formula	space group	case	measured	method	remark	result
Mo4W2CoIr	Pm, monoclinic	-	-	DFT-PBE	-	magnetization M 0.2 μ_B/atom
K9Te3HF2	P-3m1, trigonal	-	-	PET-MAD-S 1.6 (machine-learned potential)	-	formation energy -1.6 eV per atom
In2SeS	P-3m1, trigonal	-	-	PBEsol+D3(BJ)	doubtful: it includes the strain energy of another functional's geometry	formation energy -0.5 eV per atom
HfZrTiSe6	-	Ta_Ti center in a sheet, 1 in every 4 substituted	-	DFT-PBEsol	-	electron work function 5.2 eV
WMo	C2/m, monoclinic	Mn_W center (next to 4 Mo and 4 W), 1 in every 12 substituted	-	DFT-r2SCAN	-	cell length a 9.962 Å; cell parameter along the b axis 3.154 Å; cell length c 8.921 Å; ⟨d_NN⟩ (dopant site, 8-fold coordination) 2.739 Å; volume change per atom -0.612 %
LaYC2I2	Cm, monoclinic	-	-	PBE+D3(BJ)	-	mean interlayer distance 10.53 Å
RuIr	P-6m2, hexagonal	-	-	DFT-PBE	-	calculated band gap E_g 0.0 eV
InGaAlP3	P3m1, trigonal	Cd_In center, biaxially strained by +1% in the ordered crystal's own (0001) plane, 1 out of 4	-	DFT-PBEsol	-	cell length a 3.995 Å; cell length c 9.678 Å; ⟨d_NN⟩ (dopant site, 4-fold coordination) 2.506 Å; volume change per atom 0.302 %
La3LuO6	Cm, monoclinic	-	-	MACE-MPA-0 (machine-learned potential)	-	cell volume per atom 16 Å^3/atom
In2CTe	R3m, rhombohedral	-	-	PET-MAD-S 1.6 (machine-learned potential)	-	formation energy 0.3 eV per atom
Si3Ge3N8	C2	-	-	DFT-r2SCAN	-	bulk modulus B_0 242 GPa
MgZn5S3Se3	P3m1, trigonal	neutral V_Se center (site 3 of 3), 36-atom cell, chemical potentials of the pure elements	-	DFT-PBEsol	-	energy of formation 3.5 eV
Co4GeSi3	R3, rhombohedral	neutral Si_Ge center, 32-atom cell, chemical potentials of the pure elements	-	SevenNet-0 (machine-learned potential)	-	energy of formation -0.9 eV
stibnite-type Bi2S3	-	-	volume 25.36 Å³/atom (diffraction)	PBE+D3(BJ)	-	cell volume per atom 24 Å^3/atom
GaAl3N4	C222, orthorhombic	neutral V_N center (next to 2 Al and 2 Ga), 32-atom supercell under -2.4% (110) biaxial strain ({100} of the parent cubic lattice)	GaAl3N4 (alloy, P63mc): band gap 5.2 eV (film, doped, 295 K, photoluminescence)	DFT-PBEsol	-	calculated max. energy gap near E_F 1.810 eV; calculated energy gap between occupied and unoccupied states 0.000 eV
B2 PdCu	Pm-3m, cubic	-	a = 2.99 Å (CsCl type)	DFT-r2SCAN	-	cell length a 2.984 Å
A15 Nb3Pb	-	-	-	PET-OMat-S (machine-learned potential)	-	ω_max(Γ) of the simulation cell 167.6 cm-1
hcp Zr	-	neutral V_Zr center, 36-atom supercell	-	DFT-PBE	-	average outward relaxation of the first-neighbor shell around the defect -0.018 Å; maximum change in position of a host atom 0.040 Å
CrMnTe2	P-3m1, trigonal	(11-20) slab, 8.2 Å thin film	-	DFT-PBEsol	-	density of electronic states g(E) within roughly 0.2 eV on either side of the Fermi level 0.603 states/eV per atom; spin polarisation of the electronic states near the Fermi level 0.49 %; maximum site-projected spin moment 3.672 Bohr magnetons
rutile VO2	-	(100) slab, 11.3 Å thin film	VO2 (P21/c): work function 4.81 eV	DFT (LDA)	-	electron work function 6.0 eV
GeSb2Se4	R3m, rhombohedral	-	-	rev-vdW-DF2	-	cell volume per atom 26 Å^3/atom
BiSbTe3	R3m, rhombohedral	2D slab, 3-layer	-	RPBE+D3	doubtful	valence band maximum below the vacuum level 4.6 eV
YScAl2N4	R-3m, rhombohedral	C_N center (next to 3 Al and 3 Y), 1 in every 16 substituted	-	MACE-MPA-0+D3(BJ) (machine-learned potential)	-	energy of substitution 3.6 eV
TaNb3P4	Pmm2, orthorhombic	-1.2% biaxial strain in the (010) plane, {100} in the parent tetragonal cell	-	DFT-r2SCAN	doubtful: the average over energy may be far from the value at the Fermi level itself, and can even change the other way	density of electronic states g(E) within roughly 0.4 eV on either side of the Fermi level 0.189 states/eV per atom
V2O5	Pnma, orthorhombic	neutral v_V center (5-fold site), 28-atom supercell	-	PBE+U	-	net spin magnetisation per cell 1 Bohr magnetons; maximum site-projected spin moment 0.671 Bohr magnetons
Si4Ge3C	P-42m, tetragonal	neutral Ge_Si center, biaxially strained by -3% in the (001) plane, cell of 32 atoms	-	GFN1-xTB (tight binding)	-	density of electronic states g(E) within roughly 0.4 eV on either side of the Fermi level 0.243 states/eV per atom
HfSiC2	P3m1, trigonal	-	-	HSE06@PBE	-	calculated direct band gap 2.073 eV
Cr2I5Cl	-	2D slab	-	DFT-PBE	doubtful	EA 4.7 eV
AgO	P4_2/mmc, tetragonal	-	-	DFT-r2SCAN	-	density of electronic states g(E) within roughly 0.4 eV on either side of the Fermi level 0.482 states/eV per atom
SnSb2Te4	R-3m, rhombohedral	-	-	LAK	-	calculated direct band gap 0.286 eV
SiC	P6_3/mmc, hexagonal	(10-10) slab, 9.9 Å thin film	SiC (phase not stated): work function 3.5 eV (effective Richardson value, thermionic emission)	PBE+D3	-	electron work function 6.0 eV
ZrP2	Pnma, orthorhombic	-	volume 16.69 Å³/atom (diffraction)	DFT-PBEsol	-	cell volume per atom 16 Å^3/atom